First-principles data

crystal	symmetry	system	measured	theory	remark	result
mitrofanovite Pt₃Te₄	-	-	-	r2SCAN meta-GGA	-	density of states N(E) averaged over approximately E_F ± 0.2 eV 0.307 states/eV per atom
Pd3AgS4	P42/m	-	-	SCAN+rVV10	-	computed energy separation between the highest filled and lowest empty states 0.000 eV
ZnRb₂AsH	P2₁/m, #11	neutral vacancy on the rubidium sublattice (17-fold site), 30-atom host supercell	-	DFT-LDA	-	net spin magnetisation per cell 1 Bohr magnetons; largest single-site spin moment (m_max) 0.081 Bohr magnetons
Mg₂CaS₃	Immm, #71	-	-	SCAN+rVV10	-	computed largest E_g near the Fermi energy 3.544 eV; computed energy separation between the highest filled and lowest empty states 3.544 eV
PdSrF₆	R3̄m, #166	-	-	r2SCAN+rVV10	-	cell volume per atom 12.8 Å^3/atom
TlRbI₂ (112̄0) surface	R3m, #160	thickness t = 9.8 Å	-	DFT (PBEsol)	-	EA 2.16 eV
Ga₄In₂Te₅Se	-	iodine-for-tellurium substitution (site 3 of 5) in a sheet, on 1 of 15 sublattice sites	-	HSE06 hybrid DFT	-	computed largest E_g near the Fermi energy 1.883 eV; computed energy separation between the highest filled and lowest empty states 0.000 eV
Ca₄PAsBr₂	P2/m, #10	neutral vacancy on the calcium sublattice (next to 1 As, 3 Br and 2 P), 32-atom host supercell	-	HLE16	-	computed largest E_g near the Fermi energy 1.558 eV; computed energy separation between the highest filled and lowest empty states 0.442 eV
Fr4RbBr5	Immm	(010) surface, 10.9 Å film	-	HSE06 hybrid DFT	-	computed minimum direct band gap 4.968 eV
α-Np	-	-	volume = 19.22 Å³/atom (diffraction)	LDA+SOC	-	cell volume per atom 17.5 Å^3/atom
GaAg₃Au₃ (101̄1) surface	P6₃/m, #176	thickness t = 7.6 Å	-	DFT (PBEsol)	-	work function Φ 4.71 eV
UWC2	Pnma	(001) surface, 16.5 Å film	-	SCAN+rVV10	-	density of states N(E) averaged over approximately E_F ± 0.2 eV 0.975 states/eV per atom
IrRhAl6	C2/m	-	-	r2SCAN meta-GGA	-	cell volume per atom 15.2 Å^3/atom
WNb₂HfSi₂	Fmm2, #42	-	-	SCAN+rVV10	-	cell volume per atom 16.0 Å^3/atom
NbW3Mo6	P21/m	(010) surface, 8.9 Å film	-	HSEsol	-	work function Φ 4.77 eV
CdSb₂	P3̄m1, #164	lead-for-antimony substitution, on 1 of 18 sublattice sites	-	r2SCAN meta-GGA	-	a 4.218 Å; unit-cell edge length c 5.522 Å; mean distance between the dopant and its 6 nearest neighbours 3.108 Å; ΔV/V (per-atom volumes) 0.445 %
InAl2N3	R3	Cd substituting for Al (site 2 of 2), 1 in 8	-	Hartree-Fock	doubtful	net spin magnetisation per cell 1 Bohr magnetons
Pd2AsTe	P-6m2	(11-20) surface, 7.9 Å film	-	r2SCAN meta-GGA	-	density of states N(E) averaged over approximately E_F ± 0.2 eV 0.466 states/eV per atom
NiCoLa₂O₆	R3̄, #148	manganese-for-nickel substitution, on 1 of 4 sublattice sites	-	SOGGA	doubtful: the moment doesn't fit the electron count, so bands are partly filled on this k-mesh	net spin magnetisation per cell 11.26 Bohr magnetons; largest single-site spin moment (m_max) 2.846 Bohr magnetons
PbAgNa₂Cl₆	R3, #146	magnesium-for-sodium substitution (site 1 of 2), on 1 of 8 sublattice sites	-	r2SCAN meta-GGA	-	a 6.891 Å; unit-cell edge length c 18.93 Å; mean distance between the dopant and its 6 nearest neighbours 2.545 Å; ΔV/V (per-atom volumes) -0.677 %
K2AuBr4	P4/mmm	neutral Au vacancy, 28-atom cell	-	HSE06 hybrid DFT	-	density of states N(E) averaged over approximately E_F ± 0.4 eV 0.148 states/eV per atom
Al₄Mo₁₁Nb	I4̄2m, #121	-	-	SOGGA11	-	density of states N(E) averaged over approximately E_F ± 0.4 eV 0.435 states/eV per atom
MoHfO₄	I4₁/amd, #141	antimony-for-molybdenum substitution, on 1 of 4 sublattice sites	-	r2SCAN0	doubtful	computed largest E_g near the Fermi energy 1.692 eV
Al₂BAs₃ (010) surface	Imm2, #44	thickness t = 22.8 Å	-	r2SCAN meta-GGA	-	computed minimum direct band gap 1.122 eV
SnCaSrO₄	Cmcm, #63	-	-	HSE06 hybrid DFT	doubtful: the cell and its end members may not have kept one structure	mixing energy relative to Sr₂SnO₄ and Ca₂SnO₄ in the I4/mmm structure 9.943 meV/atom
SrGaSi	P-6m2	Ge substituting for Ga, 1 in 8	-	r2SCAN meta-GGA	-	a 4.181 Å; unit-cell edge length c 4.722 Å; mean distance between the dopant and its 3 nearest neighbours 2.446 Å; ΔV/V (per-atom volumes) -0.180 %
Al₈NiY₂	P4/mmm, #123	-	-	BEEF-vdW	-	density of states N(E) averaged over approximately E_F ± 0.4 eV 0.316 states/eV per atom
rock salt AlP	Fm3̄m, #225	-	-	r2SCAN meta-GGA	-	cell volume per atom 16.0 Å^3/atom
VDyO₄	I4₁/amd, #141	-	-	v2-sregTM	-	magnetization M 0.83 μB per atom
SnInSb (112̄0) surface	P3m1, #156	thickness t = 6.4 Å	-	DFT-LDA	doubtful: it includes the strain energy of another functional's geometry	surface energy γ 0.46 J/m²
InPd₂Sb	P2₁/c, #14	-	-	SevenNet-l3i5 (machine-learned potential)	-	polycrystalline shear modulus in the Voigt-Reuss-Hill approximation 19.44 GPa; VRH-averaged elastic modulus E 54.63 GPa; polycrystalline Poisson's ratio ν (Hill average) 0.405; longitudinal wave speed c_L in a polycrystal 3.618 km s⁻¹; isotropic aggregate V_S 1.445 km s⁻¹; θ_D^el 179.4 K
Tl₂AgI₃	R3̄, #148	tellurium-for-iodine substitution (1-fold site), on 1 of 18 sublattice sites	-	mBEEF	-	net spin magnetisation per cell 1.003 Bohr magnetons; largest single-site spin moment (m_max) 0.391 Bohr magnetons